First-principles data

Formula	Symmetry	System	experiment	Method	Remark	Result
ordered MgSn0.5Si0.5As2	C2	point defect Si_Sn (q = 0), biaxial ε∥ = -3% on (110), 32 atoms/cell	-	GGA-PBEsol	-	average outward displacement of the defect's nearest neighbors -0.225 Å; largest host-atom relaxation distance 0.245 Å
TiSi2O6	C222	-	-	PBE0+D3(BJ)-ATM	-	calculated widest band gap in the vicinity of the Fermi level 6.830 eV; calculated HOMO-LUMO energy gap ΔEHL 6.830 eV
MgCdZn4O6	P3m1	point defect Mg_Zn (q = 0) (site 4 of 4), 36-site supercell	-	r²SCAN	-	calculated widest band gap in the vicinity of the Fermi level 0.729 eV; calculated HOMO-LUMO energy gap ΔEHL 0.729 eV
HgZnSSe	P3m1	-	-	r2SCAN+D4	doubtful: it includes the strain energy of another functional's geometry	heat of formation -0.55 eV atom⁻¹
SrGeMoO6	P312	-	-	HSE06@PBE	-	calculated direct band gap 3.768 eV
SnP2S6	R3	isolated sheet, 1 ML	-	HSE06@PBE	-	ionization potential (IP) 6.85 eV
HfSnS2Te2	P3m1	biaxially strained by -0.5% in the (0001) plane	-	PBE+D3(BJ)	-	cell parameter a 3.774 Å; unit-cell parameter c 12.71 Å
Ni2B	I4/mcm	point defect V_B (q = 0), 24-site supercell	-	GGA-PBE	-	mean density of states in a window of roughly ±0.4 eV centred on EF 0.751 states/eV per atom
Mn	Im-3m	-	Mn (P4132): band gap 0 eV (a metal, no gap)	SCAN	doubtful	calculated band gap 0.00 eV
HfTiS4	Pc	-	-	GGA-PBE	-	cell volume per atom 18.7 Å3/atom
θ-TaN	P-6m2	(11-20) surface, 4.4 Å film	-	GGA-PBEsol	-	mean density of states in a window of roughly ±0.2 eV centred on EF 0.999 states/eV per atom
In2GaTe3	P-3m1	-	-	r²SCAN	-	cell parameter a 4.323 Å; unit-cell parameter c 10.64 Å
Ta2VC3	Immm	-	-	SevenNet-0 (machine-learned potential)	-	Hill-averaged shear modulus GH 107.7 GPa; Young's modulus (Voigt–Reuss–Hill average) 291.4 GPa
Sb2SeTe2	R3m	isolated sheet, 3-layer stack	-	HSE06@PBE	doubtful	ionization potential (IP) 4.27 eV
CaZn2Cu3	Cmmm	-	-	GGA-PBEsol	-	heat of formation -0.18 eV atom⁻¹
HfGeO4	I41/a	(001) surface, 7.9 Å film	-	revPBE	doubtful: it includes the strain energy of another functional's geometry	γ_surf 0.80 J/m²